Simulation summary

Compound; Space group; Theory; Remark; Result; measured
Cs₂CoCl₆; No. 225; r²SCAN+U; -; "maximum local magnetic moment 0.13 μ_B; μ_0M_s 0.04 T; abs(P(E_F)) 98 %; energy of the lowest non-ferromagnetic order relative to the ferromagnetic state 6 meV per magnetic atom"; -
ilmenite-type manganese metagermanate; No. 148; PBE+U; -; "maximum local magnetic moment 4.17 μ_B; μ_0M_s 0.00 T; energy of the lowest non-ferromagnetic order relative to the ferromagnetic state -39 meV per magnetic atom"; ordered moment = 4.6 μB (for Mn, at 4.2 K, by neutron diffraction, on a powder)
chromous oxide; No. 166; DFT-r2SCAN; -; "maximum local magnetic moment 2.89 μ_B; μ_0M_s 0.00 T; abs(P(E_F)) 0.0 %; energy of the lowest non-ferromagnetic order relative to the ferromagnetic state -193 meV per magnetic atom"; -
La2CoO3F3; C2/c; DFT-r2SCAN; -; "maximum local magnetic moment 2.88 μ_B; μ_0M_s 0.00 T; energy of the lowest non-ferromagnetic order relative to the ferromagnetic state -111 meV per magnetic atom"; -
BaNi2V2O8; R-3; DFT-PBEsol; -; "maximum local magnetic moment 1.34 μ_B; μ_0M_s 0.00 T; energy of the lowest non-ferromagnetic order relative to the ferromagnetic state -127 meV per magnetic atom"; ordered moment = 1.55 μB (for Ni, 8 K, neutron powder diffraction)
EuMgPb; Pnma; DFT-r2SCAN; -; "maximum local magnetic moment 6.92 μ_B; μ_0M_s 0.94 T; abs(P(E_F)) 86 %; energy of the lowest non-ferromagnetic order relative to the ferromagnetic state 9 meV per magnetic atom"; -
U₃BC₃; No. 123; DFT-r2SCAN; -; "maximum local magnetic moment 1.31 μ_B; μ_0M_s 0.00 T; abs(P(E_F)) 0.0 %; energy of the lowest non-ferromagnetic order relative to the ferromagnetic state -20 meV per magnetic atom"; -
NaMn₃SbO₆; No. 5; r²SCAN+U; the magnetic order is undecided; "maximum local magnetic moment 4.22 μ_B; μ_0M_s 0.43 T; energy of the lowest non-ferromagnetic order relative to the ferromagnetic state -34 meV per magnetic atom"; -
YMnFeO₄; No. 10; DFT-r2SCAN; -; "maximum local magnetic moment 3.81 μ_B; μ_0M_s 0.00 T; energy of the lowest non-ferromagnetic order relative to the ferromagnetic state -192 meV per magnetic atom"; -
Mn4Ni3CuAs4; P-43m; DFT-r2SCAN; -; "maximum local magnetic moment 3.85 μ_B; μ_0M_s 1.09 T; abs(P(E_F)) 92 %; energy of the lowest non-ferromagnetic order relative to the ferromagnetic state 123 meV per magnetic atom"; -
NiFeO(AsO₄); No. 74; DFT-r2SCAN; -; "maximum local magnetic moment 3.85 μ_B; μ_0M_s 0.00 T; energy of the lowest non-ferromagnetic order relative to the ferromagnetic state -75 meV per magnetic atom"; -
LaEu₂Be₂Si₄; No. 38; DFT-r2SCAN; -; "maximum local magnetic moment 6.80 μ_B; μ_0M_s 0.96 T; abs(P(E_F)) 68 %; energy of the lowest non-ferromagnetic order relative to the ferromagnetic state 6 meV per magnetic atom"; -
LiCrP₂Se₆; No. 5; r²SCAN+rVV10; the magnetic order is undecided; "maximum local magnetic moment 2.88 μ_B; μ_0M_s 0.15 T; energy of the lowest non-ferromagnetic order relative to the ferromagnetic state 0.0 meV per magnetic atom"; -
spinel CuCr₂Se₄; -; DFT-r2SCAN; -; "maximum local magnetic moment 2.86 μ_B; μ_0M_s 0.44 T; abs(P(E_F)) 52 %; energy of the lowest non-ferromagnetic order relative to the ferromagnetic state 38 meV per magnetic atom"; ordered moment = 2.81 μB (for Cr, neutron diffraction), saturation moment per atom = 0.706 μB (spinel, 4 K)
UAsTe; No. 139; DFT-r2SCAN; -; "maximum local magnetic moment 2.39 μ_B; μ_0M_s 0.00 T; abs(P(E_F)) 0.0 %; energy of the lowest non-ferromagnetic order relative to the ferromagnetic state -5 meV per magnetic atom"; ordered moment = 1.29 μB (for U, neutron diffraction), saturation moment per atom = 0.43 μB (magnetization)
MnPd₂O₄; No. 141; r²SCAN+U; -; "maximum local magnetic moment 3.92 μ_B; μ_0M_s 0.41 T"; -